{"compound": "vacancy-ordered double perovskite Cs2SnCl6(110) surface", "system": "14.6 Å film", "method": "PBEsol+D3(BJ)", "electron affinity [eV]": 4.30}
{"compound": "Mg3ZnO4", "space_group": "Cmmm", "system": "Sb substituting for Mg (site 1 of 2), under -1% of biaxial strain in the (001) plane ({110} on the underlying cubic axes), 16.7% Sb", "method": "BLYP", "remark": "doubtful", "net spin moment of the cell [μB]": 0.002, "largest spin moment on one atom [μB]": 0.001}
{"compound": "Si8Ge3C", "space_group": "Pm", "method": "GGA-PBEsol", "volume [Å³ per atom]": 17.9}
{"compound": "2H-MoS2", "space_group": "P63/mmc", "system": "Al-for-Mo substitution (AlMo), 1 in 8", "method": "GFN1-xTB (tight binding)", "remark": "doubtful: it relaxed to a cell whose proportions differ from the given one's by over 8%", "calculated widest gap near the Fermi level [eV]": 0.462, "calculated gap between filled and empty levels [eV]": 0.000}
{"compound": "2H-WTe2", "system": "two-dimensional structure, 1 layer", "method": "optB88-vdW", "electron affinity [eV]": 3.58}
{"compound": "BN", "space_group": "P-6m2", "system": "sheet, 3 layers", "method": "optB88-vdW", "ionization potential [eV]": 5.98}
{"compound": "platinum germanide Pt2Ge", "space_group": "P31m", "system": "Sb-for-Ge substitution (SbGe) (site 2 of 2), 1 in 9", "method": "GGA-PBE", "substitution energy [eV]": 0.68}
{"compound": "B2 CsH(110) surface", "system": "5.4 Å film", "method": "GGA-PBEsol", "ionization potential [eV]": 2.86}
{"compound": "SnPtS2Se2", "space_group": "Imm2", "system": "Cl substituting for S (next to 2 Pt and 1 Sn), 6.25% Cl", "method": "GGA-PBE", "calculated widest gap near the Fermi level [eV]": 0.290, "calculated gap between filled and empty levels [eV]": 0.000}
{"compound": "Ga2SeS", "space_group": "P3m1", "system": "two-dimensional structure, 3 layers", "method": "HSE06@PBE", "calculated smallest direct gap [eV]": 2.349}
{"compound": "PtNiAl2", "space_group": "Pmn21", "system": "(100) surface, 8.3 Å film", "method": "GGA-PBE", "mean distance to the nearest neighbour [Å]": 2.493, "distance between the film's outermost nuclei [Å]": 6.186, "shortest distance between two atoms [Å]": 2.456}
{"compound": "TiCrC2", "space_group": "R-3m", "system": "(11-20) surface, 4.4 Å film", "method": "RPBE", "remark": "doubtful", "density of states within about 0.2 eV of the Fermi level [states/eV per atom]": 0.546}
{"compound": "Cr2SOBr2", "system": "two-dimensional structure", "method": "GGA-PBEsol", "remark": "doubtful", "electron affinity [eV]": 5.27}
{"compound": "Mo2S3Se", "space_group": "Cm", "system": "two-dimensional structure, 1 layer", "method": "GGA-PBE", "remark": "doubtful: it includes the strain energy of another functional's geometry", "formation energy [eV per atom]": -0.84}
{"compound": "delafossite PdCoO2(11-20) surface", "space_group": "R-3m", "system": "8.4 Å film", "method": "GGA-PBEsol", "work function [eV]": 4.69, "experimental value": "PdCoO2 (R-3m): work function 7.8 eV (single crystal, (0001) face, scanning tunnelling microscopy)"}
{"compound": "khatyrkite (Al2Cu)", "system": "neutral Al on the Cu site (AlCu), 24-atom cell, Al-rich", "method": "MS2", "remark": "doubtful: it includes the strain energy of another functional's geometry", "formation energy [eV]": 0.17}